When Sc2ZrTi3Nb2C8 (space group C2/m, no. 12) is calculated with DFT-r2SCAN, the average volume per atom is 11.3 Å3/atom.

We ran r2SCAN+SOC on MoPt4 (space group I4/mmm) and found that its average volume per atom is 15.2 Å3/atom.

We ran MACE-MPA-0 (machine-learned potential) on Sn4SeS4 (space group I4/m) and found that its average volume per atom is 25.6 Å3/atom.

We ran DFT-HSE06 on Sc2Cu4Al5Ga (space group Cmmm, no. 65) and found that its average volume per atom is 15.7 Å3/atom.

We ran PET-MAD-S 1.6 (machine-learned potential) on In3Al2PSb4 (space group R3m, no. 160) and found that its average volume per atom is 30.7 Å3/atom.

When ordered GaTe0.5Se0.5 (space group Pnma, no. 62) is calculated with DFT (LDA), the average volume per atom is 27.0 Å3/atom.

We ran DFT-r2SCAN on ZrAuGa (space group Pnma) and found that its average volume per atom is 18.0 Å3/atom.

When SrCaAg2O4 (space group P-1) is calculated with DFT-r2SCAN, the average volume per atom is 14.4 Å3/atom.

We ran DFT-HSE06 on MgYAgAu (space group I4/mmm) and found that its average volume per atom is 20.9 Å3/atom.

We ran DFT-HSE06 on lithium sodium carbonate (space group P63/mmc, no. 194) and found that its average volume per atom is 12.0 Å3/atom. Experimentally, NaLiCO3 (P1) has a volume of 10.78 Å³/atom (295 K, diffraction).

We ran DFT-r2SCAN on Hf2CuAgGe4 (space group P-4m2, no. 115) and found that its average volume per atom is 16.9 Å3/atom.

When Sn2BiSbS5 (space group Cm, no. 8) is calculated with PET-OMAD-S+D3(BJ) (machine-learned potential), the average volume per atom is 24.0 Å3/atom.